formula & space group & system & method & remark & result & expt. \\
\hline
NaCl-type CdS & - & - & LDA & - & mean atomic volume 19 A^3/atom & CdS (F-43m): volume 24.81 Å³/atom (diffraction) \\
SnSi3O8 & C2/m & -2% biaxial strain in the (010) plane & rigid-ion Morse (force field) & - & strain energy per atom 11.36 meV/atom; avg. in-plane stress (+ = tension) -10.25 GPa & - \\
ilmenite NaSbO$_{3}$ & R$\bar{3}$, no. 148 & - & r²SCAN & doubtful & hole eff. mass (directional harmonic avg.) 4.333 m_e & - \\
Cr1 Hf1 N2 & P$\bar{6}$m2, no. 187 & using the HfWN$_{2}$ cell parameters & r2SCAN+rVV10 & doubtful & DOS within ~0.2 eV of E$_{F}$ 0.372 states/eV per atom; Fermi-surface average of v$_{F}$ 1.537 10⁵ m/s & - \\
Pt3 S6 Se2 Ti1 & P3m1, no. 156 & (0001)-plane biaxial strain: +1.2% & PBE+D3(BJ) & - & lattice parameter a 3.623 angstrom; c 19.67 angstrom; crystal density 7.303 g/cm³; average nearest-neighbor distance ⟨d$_{NN}$⟩ 2.437 angstrom; shortest bond length from Se to its first coordination sphere 2.479 angstrom; longest Se bond length in the first coordination shell 2.485 angstrom & - \\
La2 Ni1 Zn10 & I4/mmm, no. 139 & - & GGA-PBE & - & formation enthalpy -0.3 eV per atom & - \\
Ag1 Co1 F11 Hf2 & C2/m, no. 12 & - & r²SCAN & - & maximum spin magnetic moment on a single atom 2.800 Bohr magnetons & - \\
hexagonal perovskite RbNiCl$_{3}$ & - & (0001) in-plane biaxial strain of -2.25%, no out-of-plane cell relaxation & r²SCAN & - & lowest zone-center optical phonon frequency (negative if imaginary) 48.39 cm⁻¹ & - \\